Simulation summary

trigonal ordered Sn0.75Si0.25 (P3m1, trigonal) / HSEsol (remark: doubtful: the step to a band edge, which was taken from another method's bands, may not hold here) / calculated min. direct gap: 0.327 eV
HfZr3Se8 (P-43m) / MACE-MPA-0 (machine-learned potential) / minimum optical phonon frequency ω_min at the Γ point (imaginary modes negative): 46.53 cm⁻¹
cubic copper (Fm-3m, cubic) / GFN1-xTB (tight binding) / volume: 14.0 Å³/atom; vs observed: volume = 11.50 Å³/atom (diffraction)
Fe2PtNi (Cmmm), -2% uniaxial strain along [001] / PET-OMat-S (machine-learned potential) / volume: 12.6 Å³/atom
rhombohedral ordered Al0.5In0.5GaO3 (R3, rhombohedral) / MACE-MPA-0 (machine-learned potential) (remark: without LO-TO splitting) / highest phonon wavenumber at q = 0 (without LO–TO splitting): 650 cm⁻¹
monoclinic ordered NbAs0.375P0.625 (Cm, monoclinic), +3% (001) biaxial strain / r²SCAN / volume: 17.2 Å³/atom
CoZnO2 (Cm) / GGA-PBE / volume: 12.1 Å³/atom
monoclinic LaYSc2O6 (Cm, monoclinic), +0.75% [100] uniaxial strain / PET-OMAD-S (machine-learned potential) / volume: 13.1 Å³/atom
trigonal bismuth(III) iodide (P-31m, trigonal) / PBE+D3(BJ) / volume: 42.3 Å³/atom; vs observed: BiI3 (R-3): volume = 42.23 Å³/atom (diffraction)
orthorhombic Ba2Pt5Pd5 (Cmmm, orthorhombic), under biaxial strain of -2.25% in the (001) plane, other dimensions fixed / GGA-PBEsol / calculated band gap: 0.00 eV
monoclinic SiGe2Sb4 (P21/m, monoclinic) / r²SCAN / average distance from the Sb site to its 3 nearest neighbors: 2.706 Å
rhombohedral LaGaBi2O6 (R3, rhombohedral) / MACE-MPA-0+D3(BJ) (machine-learned potential) / elastic stiffness coefficient c44: 38.06 GPa / Poisson's ratio (Voigt–Reuss–Hill average): 0.355 / longitudinal acoustic velocity (polycrystalline average): 4.355 km/s / vt (polycrystal): 2.063 km/s / θD from the mean sound velocity: 281.0 K